1. BiIrS (P2$_{1}$3): r2SCAN+rVV10 volume 19.5 Å³ per atom
2. RbPbSb (P$\bar{4}$m2): r2SCAN+rVV10 volume 38.5 Å³ per atom
3. Be$_{3}$O$_{2}$F$_{2}$ (Cmc2$_{1}$): r2SCAN+rVV10 volume 8.0 Å³ per atom
4. CuAl$_{2}$NbN$_{4}$ (I$\bar{4}$): r2SCANh volume 11.4 Å³ per atom
5. Co2(AsO4)Cl (P21/m): DFT-r2SCAN volume 13.9 Å³ per atom; vs experiment: volume 13.98 Å³/atom (diffraction)
6. MgZn3Se4 (P-43m): DFT-r2SCAN volume 23.6 Å³ per atom
7. BaSn(AsO$_{4}$)$_{2}$ (P321): DFT-r2SCAN volume 15.3 Å³ per atom
8. BiSnSbO$_{6}$ (P6$_{3}$22): DFT-r2SCAN volume 13.9 Å³ per atom